Calculated properties

Compound & Symmetry & Case & Method & Remark & Result & observed \\
\hline
ordered Si₀.₅Ge₀.₅ & No. 11 & -1.2% biaxial strain parallel to (001) & GFN1-xTB (tight binding) & doubtful: the gap is so narrow that the bands may be inverted & directionally averaged hole effective mass (harmonic mean) 0.192 mₑ & - \\
Cu₄In₃AlO₈ & No. 12 & -1.5% biaxial strain parallel to (001) & GGA-PBEsol & doubtful & directionally averaged hole effective mass (harmonic mean) 3.048 mₑ & - \\
Mg2Cd2Te3Se & C2 & -1.5% biaxial strain in the (001) plane, other dimensions held & GGA-PBEsol & - & directionally averaged hole effective mass (harmonic mean) 0.285 mₑ; energy difference ΔE with respect to the unstrained lattice 4.508 meV/atom; mean in-plane stress σ∥ (positive = tensile) -1.438 GPa & - \\
Sr₂HfSnO₆ & No. 83 & - & r²SCAN & - & directionally averaged hole effective mass (harmonic mean) 1.138 mₑ & - \\
Cs₂SiSe₃ & No. 12 & +3.6% shear, axes [001] and [010] & GGA-PBEsol & - & directionally averaged hole effective mass (harmonic mean) 1.455 mₑ; energy difference ΔE with respect to the unstrained lattice 0.623 meV/atom; shear stress τ 0.153 GPa & - \\
niobium oxide arsenate & No. 129 & -1% uniaxial strain parallel to [110] & GGA-PBE & doubtful & directionally averaged hole effective mass (harmonic mean) 2.101 mₑ & - \\
cubic CsO₄Cl & - & +1% [110] uniaxial strain, lateral dimensions fixed & GGA-PBE & doubtful & directionally averaged hole effective mass (harmonic mean) 4.350 mₑ & - \\
hexagonal Y2O2S & P-3m1 & - & GGA-PBE & - & directionally averaged hole effective mass (harmonic mean) 1.039 mₑ & - \\
ScIn₂AlO₆ & No. 146 & - & LDA & doubtful & directionally averaged hole effective mass (harmonic mean) 2.159 mₑ & - \\
LaYSe3 & P3m1 & - & SCAN & - & directionally averaged hole effective mass (harmonic mean) 0.349 mₑ & - \\
ZrSi₂O₆ & No. 21 & +2.4% biaxial strain parallel to (001) & GGA-PBE & doubtful & directionally averaged hole effective mass (harmonic mean) 2.054 mₑ & - \\
WMo2S4Se2 & P3m1 & - & rev-vdW-DF2 & - & directionally averaged hole effective mass (harmonic mean) 0.950 mₑ & - \\
cadmium diarsenide & No. 98 & +1% biaxial strain parallel to (001) & GGA-PBEsol & doubtful: the gap is so narrow that the bands may be inverted & directionally averaged hole effective mass (harmonic mean) 0.172 mₑ & unstrained CdAs2 (I4122): hole mass 0.094 m_e (along c, cyclotron resonance) \\
SnGeSi₂O₈ & No. 143 & P = 6 GPa & GGA-PBE & doubtful & directionally averaged hole effective mass (harmonic mean) 1.318 mₑ & - \\
scheelite hafnium germanate & - & - & optB88-vdW & doubtful & directionally averaged hole effective mass (harmonic mean) 2.040 mₑ & - \\
Tl₃ClBr₂ & No. 187 & - & GGA-PBE & - & directionally averaged hole effective mass (harmonic mean) 0.345 mₑ & - \\